First-principles data

- CdAl$_{4}$SbAs$_{2}$PSe in Pm: EV93 directionally averaged hole effective mass (harmonic mean) 0.344 m₀
- BeCdHgTe$_{3}$ in Cm, neutral vacancy on the Hg sublattice, 36-atom simulation cell, with respect to the elemental phases: AM05 (remark: doubtful: it includes the strain energy of another functional's geometry) formation energy 1.76 eV
- VNi$_{3}$Se$_{4}$ in P-43m, neutral Ni-on-vanadium antisite defect, 32-atom supercell: r2SCAN density of states within about 0.4 eV of the Fermi energy 0.840 states/eV per atom
- AgZn$_{2}$MnS$_{4}$ in I-42m, In-on-Zn substitution, site fraction 1/8: HSE12 density of states within about 0.4 eV of the Fermi energy 0.190 states/eV per atom, spin polarisation near the Fermi level 95.35 %, net spin magnetization integrated over the cell 17 Bohr magnetons, largest local magnetic moment (spin contribution) 4.381 Bohr magnetons
- BeZnS$_{2}$ in Cm: r2SCAN+D4 calculated E$_{gap}$ 3.46 eV
- YSc$_{2}$Hf$_{3}$N$_{6}$ in C2/m: HSE06 (remark: doubtful: it includes the strain energy of another functional's geometry) formation energy -2.01 eV/atom
- Rh$_{3}$Cu in I4/mmm, Ag-on-Cu substitution, site fraction 1/8: BEEF-vdW (remark: doubtful: it includes the strain energy of another functional's geometry) substitution energy E$_{sub}$ 0.89 eV
- LaPtAs in I4$_{1}$md, (110) surface plane, film thickness 7.4 Å: HSE06 EA 3.42 eV
- LiCaMgSiN$_{3}$ in C2/m: HSE06 calculated maximum gap around the Fermi energy 4.206 eV, calculated gap between the highest occupied and lowest unoccupied levels 4.206 eV; vs experiment: LiCaMgSiN3 (C2/m): band gap = 4.6 eV (powder, doped, UV/vis reflectance edge)
- NiNb$_{2}$S$_{4}$TeSe in P-1: r2SCAN (remark: doubtful: it includes the strain energy of another functional's geometry) mixing energy relative to NiNb$_{2}$S$_{4}$Se$_{2}$ and NiNb$_{2}$S$_{4}$Te$_{2}$ in the C2/m structure -0.925 meV/atom
- Zr2Pt3NiSi4 in P-4m2, neutral Pt vacancy (5-fold site), 40-atom cell: r2SCAN average displacement of first-nearest-neighbor atoms away from the defect site -0.183 angstrom, max. displacement of host atoms 0.206 angstrom
- β-Co$_{2}$As$_{2}$O$_{7}$ in C2/m, (110) surface plane, film thickness 5.0 Å: HISS magnetization M 0.55 μ_B/atom
- Mg14InGa in P4/mmm, neutral Mg vacancy (site 3 of 5), 64-atom cell, from the pure elements: LDA (remark: doubtful: it includes the strain energy of another functional's geometry) formation energy 0.62 eV
- PtSe$_{4}$, Ir-on-Pt substitution in a sheet, site fraction 1/4: HSE06 calculated maximum gap around the Fermi energy 0.211 eV, calculated gap between the highest occupied and lowest unoccupied levels 0.000 eV
- HfSnS$_{4}$ in C2/c, atomically thin sheet, 1-layer-thick film: HSE06+D3 ionization potential 7.37 eV
- Sc$_{3}$Co$_{8}$Cu in Cm, Ru-on-Co substitution (site 2 of 4), site fraction 1/24: HSE06 density of states within about 0.4 eV of the Fermi energy 0.309 states/eV per atom, spin polarisation near the Fermi level 8.63 %, net spin magnetization integrated over the cell 35.37 Bohr magnetons, largest local magnetic moment (spin contribution) 2.064 Bohr magnetons